rhombohedral ordered In0.5Ga0.5O [R3m] | PBE+D4 | density of states within about 0.2 eV of the Fermi energy 0.123 states/eV per atom
corundum-type Ti2O3 [R-3c], -1% biaxial strain in the (10-10) plane | DFT (PBE) (remark: doubtful) | density of states within about 0.2 eV of the Fermi energy 0.399 states/eV per atom
trigonal GaInSbCl [P3m1] | DFT (PBE) | density of states within about 0.2 eV of the Fermi energy 0.277 states/eV per atom
α-VNaO2 | DFT (LDA) (remark: not the ground state) | density of states within about 0.2 eV of the Fermi energy 0.785 states/eV per atom | average electron speed at the Fermi level 0.926 10⁵ m/s | electron spin polarization in an energy window around EF 89.80 % | max. atomic spin moment ms 1.978 Bohr magnetons; vs lab value: VNaO2 (C2/m): ordered moment 0.98 μB (powder, for V)